Simulation summary

orthorhombic NaLiTe(0 1 0) surface (Pnma), 9.1 Å thin film / PBEsol / VBM depth below vacuum: 4.6 eV
tetragonal Mg2NiAg (P4/mmm), neutral Ni-site vacancy, 32-atom host supercell, chemical potentials taken from the elemental phases / r2SCAN / ΔE_f: 0.4 eV
monoclinic SrRh2Bi2(0 1 0) surface (P21/m), 9.5 Å thin film / r2SCAN / computed E_gap: 0.0 eV
seligmannite (CuPbAsS3), neutral H interstitial, simulation box of 24 atoms / rev-vdW-DF2 / net spin magnetic moment per cell: 0.999 Bohr magnetons / maximum spin magnetic moment on a single atom: 0.282 Bohr magnetons
tetragonal YPd7Si2 (I4/mmm) / PBEsol / single-crystal elastic constant C33: 262.6 GPa / single-crystal elastic constant C44: 42.35 GPa / Hill-averaged Poisson ratio: 0.348 / polycrystalline longitudinal elastic wave velocity v_l: 5.072 km s⁻¹ / transverse acoustic velocity v_T in polycrystalline form: 2.450 km s⁻¹ / Θ_D (elastic): 327.3 K
tetragonal Mg6CdZnS8 (P4/mmm), neutral Mg-site vacancy (site 2 of 3), simulation box of 32 atoms / r2SCAN (remark: doubtful: the moment doesn't fit the electron count, so bands are partly filled on this k-mesh) / computed largest eigenvalue gap in the neighborhood of the Fermi level: 0.776 eV / computed HOMO-LUMO energy gap ΔE_HL: 0.000 eV
tetragonal Hf3Rh2Co (P4/mmm), Ir substituting for Rh, doped with 12.5% iridium / PBEsol (remark: doubtful: the cells may be in different spin or electronic states, so their differences needn't come from the stated change) / length of lattice vector a: 3.169 Å / c-axis lattice parameter: 9.741 Å / mean dopant-site bond length (CN = 14): 2.971 Å / relative change in mean atomic volume: 0.371 %
tetragonal ScCoBN (P4/nmm), neutral N-site vacancy, simulation box of 32 atoms / r2SCAN / near-Fermi-level density of states (DOS, window half-width ≈ 0.4 eV): 0.385 states/eV per atom
tetragonal TiNi5As (P4/mmm), neutral As-on-Ni antisite defect (10-fold site), 28-atom host supercell, chemical potentials taken from the elemental phases / SevenNet-0 (machine-learned potential) / ΔE_f: 0.9 eV
rhombohedral BaPt3(10-10) surface (R-3m), 3.9 Å thin film / HSE12s / computed E_gap: 0.0 eV
trigonal MgCdZn2Te4(11-20) surface (P3m1), 4.4 Å thin film / r2SCAN+rVV10 / VBM depth below vacuum: 6.0 eV
TiCoAl2, (11-20) film, about 8 Å thick, orientation given in the ordered crystal's axes, with copper in place of the outermost aluminum / r2SCAN (remark: doubtful: the run may have ended in a false, metastable or unconverged electronic or spin state) / vacuum work function: 3.7 eV
PbCl2-type EuCl2 / r2SCAN / maximum spin magnetic moment on a single atom: 6.931 Bohr magnetons
rhombohedral CdHg2Zn2S5(11-20) surface (R3m), 6.0 Å thin film / HSEsol+SOC (remark: doubtful: it includes the strain energy of another functional's geometry) / surface energy: 0.4 J m-2
monoclinic NbVMo8Si6 (C2), neutral Si-site vacancy (next to 8 Mo, 1 Nb and 1 V), simulation box of 32 atoms / PBEsol / near-Fermi-level density of states (DOS, window half-width ≈ 0.4 eV): 0.660 states/eV per atom
rhombohedral Mg2Pd3Si (R-3m), neutral Si-site vacancy, 24-atom host supercell, chemical potentials taken from the elemental phases / HSE06 (remark: doubtful: it includes the strain energy of another functional's geometry) / ΔE_f: 2.6 eV
Cd2Hg2ZnTe5 (I-4m2), (100) surface, 9.1 Å film / PBEsol / surface energy: 0.2 J m-2
hexagonal IrCo (P-6m2) / r2SCAN / near-Fermi-level density of states (DOS, window half-width ≈ 0.2 eV): 0.793 states/eV per atom / avg. Fermi velocity v_F: 4.220 10⁵ m/s / degree of spin polarisation around E_F: -30.12 % / maximum spin magnetic moment on a single atom: 2.121 Bohr magnetons
Ti4AlGeC2 (P-6m2), neutral Al vacancy, 32-atom cell, from the pure elements / PBEsol / ΔE_f: 3.1 eV
trigonal Mn2RuC6N6 (P-31m), neutral Ru-on-Mn antisite defect, simulation box of 30 atoms / r2SCAN / net spin magnetic moment per cell: 5 Bohr magnetons / maximum spin magnetic moment on a single atom: 4.537 Bohr magnetons
antiperovskite La3InO (Pm-3m), neutral O vacancy, 40-atom cell / v2-sregTM / near-Fermi-level density of states (DOS, window half-width ≈ 0.4 eV): 0.777 states/eV per atom
orthorhombic SnSi3C2Ge2(1 1 0) surface (Fmm2), 9.8 Å thin film / LDA / electron affinity: 4.6 eV
tetragonal Au2Cu2Sn (I4mm), neutral Sn-on-Au antisite defect (10-fold site), simulation box of 25 atoms / LDA / near-Fermi-level density of states (DOS, window half-width ≈ 0.4 eV): 0.282 states/eV per atom
cubic PdPS(0 0 1) surface (P213), 8.7 Å thin film / PBEsol / surface energy: 0.6 J m-2
trigonal In3AlAs2Sb2(11-20) surface (P3m1), 4.4 Å thin film / r2SCAN / mean distance to the closest neighbouring atom: 2.594 Å / film thickness measured between the outermost atomic centers: 3.147 Å / minimum nearest-neighbour distance: 2.403 Å
monoclinic Rb2ZrCl4Br2 (C2/m) / PBEsol / computed E_gap: 3.1 eV; vs measured: Rb2ZrCl4Br2 (alloy, Fm-3m): optical gap 3.78 eV (optical band gap)
KIrS2, (11-20) film, about 11 Å thick (on the ordered crystal's own axes), with Cs for the outermost K / LDA / electron affinity: 2.6 eV
orthorhombic Sc2PtNiZn4 (Amm2) / PBEsol / near-Fermi-level density of states (DOS, window half-width ≈ 0.4 eV): 0.533 states/eV per atom
tetragonal VPO5 (P4/nmm) / r2SCAN / electron effective mass: 2.20 m_0
tetragonal La9AlSn2 (P4/mmm), neutral Al-on-La antisite defect (site 1 of 4), 24-atom host supercell, chemical potentials taken from the elemental phases / r2SCAN / ΔE_f: -0.4 eV
B20 PtAl, Cu substituting for Pt, 1/16 substitution / PBEsol / near-Fermi-level density of states (DOS, window half-width ≈ 0.4 eV): 0.128 states/eV per atom
tetragonal BaMgAu2Zn(1 0 0) surface (I-4m2), 8.7 Å thin film / TM (remark: doubtful) / near-Fermi-level density of states (DOS, window half-width ≈ 0.2 eV): 0.562 states/eV per atom